Simulation summary

octahydridosilsesquioxane (H₂O₃Si₂) in No. 148 by PET-MAD-S 1.6+D3(BJ) (machine-learned potential) → atomic volume 12.3 Å3/atom; vs experimental value: volume 12.80 Å³/atom (29 K, diffraction)
Sr2PtNi3 in R-3m by MACE-MPA-0 (machine-learned potential) → formation energy from the elements -0.27 eV atom⁻¹
SeZn in No. 160 by r²SCAN → reciprocal of the direction-averaged inverse hole effective mass 0.337 mₑ, shear modulus (VRH average) 29.68 GPa, isotropic Young's modulus in the Voigt–Reuss–Hill (VRH) scheme 77.30 GPa, C11 107.8 GPa, C12 48.77 GPa; vs experimental value: SeZn (F-43m): shear modulus 29.1 GPa, Young's modulus 71 GPa (polycrystal); SeZn (zincblende, F-43m): hole mass 0.6 m_e (300 K)
Hf₄NbSe₅Te₅ in No. 156 by r2SCAN-L (remark: doubtful: it includes the strain energy of another functional's geometry) → formation energy from the elements -1.09 eV atom⁻¹
CsCl-type YAs in Pm-3m by GGA-PBEsol → formation energy from the elements -1.11 eV atom⁻¹; vs experimental value: YAs (NaCl structure, Fm-3m): formation enthalpy -77.4 kcal/mol
CeMgNi in No. 189 by HSE → electronic DOS in a window of about ±0.2 eV centered on the Fermi energy 0.759 states/eV per atom
Si4CSn3 in Pmm2, -1% biaxial strain in the (001) plane by HSE → electronic DOS in a window of about ±0.2 eV centered on the Fermi energy 0.053 states/eV per atom
CsAg2OCl in P4/mmm by MACE-MPA-0 (machine-learned potential) (remark: doubtful: it relaxed to a cell whose proportions differ from the given one's by over 8%) → incompressibility 20 GPa
AuCd₂In₂Ru in No. 123 by HSE12s → atomic volume 22.5 Å3/atom
Al₃Hf₃Pd₂ in No. 189 by r²SCAN → ρ 9.433 g/cc, ⟨d_NN⟩ 2.761 Å, unit-cell parameter a 7.127 Å, cell parameter along the c axis 3.319 Å, average distance from the Al site to its 12 nearest neighbors 3.012 Å
O3-CoNaO₂ in No. 166, under uniaxial strain of -1% in the [11̄00] direction by GGA-PBEsol (remark: doubtful) → total (electronic + ionic) dielectric constant 10.9
C₁₀H₂₀MgO₁₂ in No. 2 by DD-r2SCANH → theoretical VBM–CBM gap 6.19 eV